- NiZrF6 (R-3, no. 148): HSE (remark: doubtful) electron effective mass 1.69 m₀
- Ti3Pt2PdZn2Al (Amm2): GGA-PBEsol DOS within ~0.2 eV of EF 0.586 states/eV per atom, G_VRH 81.01 GPa, Hill Young's modulus EH 210.1 GPa, Poisson's ratio (Hill) 0.296, polycrystalline longitudinal sound velocity 5.292 km/s, polycrystalline shear wave velocity 2.847 km/s
- LaEuPo2 (P4/mmm, no. 123): HSE K0 42 GPa
- SiGe3S4Se4 (P1, no. 1): HSE ΔHf -0.4 eV/atom
- Cs2Li4Br5Cl (I-42m), +3.6% shear strain between [100] and [001]: PET-MAD-S 1.6 (machine-learned potential) strain energy Es 1.550 meV/atom, shear stress 0.474 GPa
- Sr2CaSb2 (Cmc21): mBEEF electron effective mass 0.39 m₀
- antiperovskite Sr3SnO (Pm-3m, no. 221), -1.6% uniaxial deformation along [001]: GGA-PBEsol (remark: without LO-TO splitting) highest Γ-point phonon frequency 276 cm⁻¹
- Mg3TaNb2N6 (C2/m): rev-vdW-DF2 DOS within ~0.4 eV of EF 0.336 states/eV per atom
- NaBeP (P4/nmm): AK13 electron effective mass 0.48 m₀
- AgSnBi (F-43m, no. 216): GGA-PBEsol ΔHf 0.0 eV/atom
- MgIn3O (Pm-3m), on the lattice of MgY3O: MACE-MPA-0 (machine-learned potential) lowest optical phonon frequency at Γ (imaginary shown as negative) -73.68 cm⁻¹
- MnPtCl6 (R-3, no. 148): TASK maximum site-projected spin moment 4.521 Bohr magnetons
- BSb (P63mc): HSE calculated direct gap Eg,dir 2.004 eV
- Mg2Cd2ZnTe5 (R3m), +3.38% shear strain between [0001] and [1-100]: r²SCAN lowest optical phonon frequency at Γ (imaginary shown as negative) 20.78 cm⁻¹
- ScAl3N4 (P3m1, no. 156), (0001) in-plane biaxial strain of -1%: GGA-PBEsol V/N 11 Å3/atom
- Sn8S3Se4Te (R3m, no. 160), keeping the Ge8S3Se4Te lattice: r²SCAN DOS within ~0.4 eV of EF 0.175 states/eV per atom
- Mg2CdSc6In3 (C2/m, no. 12): WC calculated Eg 0.0 eV
- RbLiBr2 (P4/nmm): GGA-PBEsol electron effective mass 0.35 m₀
- Ru2IrSi3 (P4/mmm, no. 123): LAK calculated Eg 0.0 eV
- 2H-VS2 (P63/mmc): DFT-LDA DOS within ~0.2 eV of EF 0.968 states/eV per atom, maximum site-projected spin moment 0.000 Bohr magnetons, electron spin polarization in an energy window around EF -10.55 %
- Cd2Zn3STe4 (R3m, no. 160): Stillinger-Weber (force field) G_VRH 21.23 GPa, Hill Young's modulus EH 56.10 GPa, elastic modulus C11 78.63 GPa, elastic modulus C12 38.04 GPa, elastic modulus C13 36.49 GPa, elastic modulus C33 91.98 GPa
- Mg2Cd3S4Se (Imm2, no. 44), (001) in-plane biaxial strain of +1.5%: r²SCAN longest Se bond length in the first coordination shell 2.641 Å, out-of-plane strain ε⊥ for the (001) orientation -2.302 %
- MgSc2Ni (P4/mmm): GGA-PBEsol V/N 19 Å3/atom
- kesterite-type copper zinc tin selenide: TM calculated Eg 0.0 eV [expt.: band gap 1.0 eV (kesterite, approximate value)]
- CaSr3S4 (P4/mmm, no. 123): GGA-PBEsol V/N 26 Å3/atom
- SrCaNi2Ag2Si4 (C222): MACE-MPA-0 (machine-learned potential) G_VRH 43.01 GPa, Hill Young's modulus EH 110.4 GPa, max. Γ phonon freq. (computed cell) 367.5 cm⁻¹, ΔE_mix vs. I-4m2 CaNiAgSi2 and I-4m2 SrNiAgSi2 4.720 meV/atom, Poisson's ratio (Hill) 0.283, polycrystalline longitudinal sound velocity 5.184 km/s
- Ca3Mg (Pm-3m, no. 221): DFT-LDA DOS within ~0.2 eV of EF 1.215 states/eV per atom
- GeSi4 (I-4m2, no. 119), at a pressure of 0.5 GPa: MS1 V/N 21 Å3/atom
- chalcopyrite ZnGeAs2 (I-42d), at 2 GPa: r²SCAN V/N 22 Å3/atom [expt.: ZnGeAs2 (I-42d) at ambient pressure: volume 22.40 Å³/atom (diffraction)]
- ZnSc2O (R3m, no. 160): WC DOS within ~0.2 eV of EF 0.794 states/eV per atom, Fermi-surface average of vF 2.314 10⁵ m/s
- BaNa2La (P4/mmm, no. 123): DFT-LDA DOS within ~0.2 eV of EF 1.307 states/eV per atom
- Cd2HgZnS4 (R3m, no. 160), +3% [1-100] uniaxial strain, lateral dimensions fixed: vdW-DF-C09 strain energy Es 5.618 meV/atom, axial stress under uniaxial loading (tensile positive) 2.489 GPa